We ran r²SCAN on chalcopyrite CdSnAs2 [I-42d] and found that its bulk modulus K is 56 GPa.
When rocksalt titanium(III) nitride (ε_[111] = -0.8%, uniaxial) is calculated with PBEsol, the lattice constant a is 4.201 Å, the crystallographic density Dx is 5.543 g/cm^3, the mean nearest-neighbour distance is 2.101 Å, the minimum distance from Ti to its nearest neighbors is 2.101 Å, the maximum first-shell Ti–neighbour separation r_max is 2.101 Å and the average lateral strain is 0.212 %. As measured, unstrained TiN (Fm-3m) has a = 4.22 Å and a density of 5.43 g/cm³ (theoretical density).
We ran LDA on ordered GeS0.5Se0.25Te0.25 [Pm] (+2% isotropic strain within the (001) plane) and found that its computed Eg is 0.78 eV.
When YAlO3 [R32] is calculated with SevenNet-0 (machine-learned potential), the lowest optical phonon frequency at Γ (imaginary shown as negative) is 144.4 cm-1.
We ran PBEsol on ordered Sn0.1Si0.4Ge0.5 [Imm2] (+2% isotropic strain within the (001) plane) and found that its V/N is 23.0 Å³/atom.
When zincblende aluminium arsenide is calculated with GFN1-xTB (tight binding), the V/N is 21.7 Å³/atom. As measured, AlAs (F-43m) has a volume of 22.67 Å³/atom (diffraction).
When Mn3Nb4O13 [Cm] is calculated with PBE+U, the maximum local spin moment is 4.570 Bohr magnetons.
When a 2D form of ordered Hf0.5Zr0.5Se3 is calculated with LDA+SOC (remark: doubtful), the ionization potential is 5.29 eV.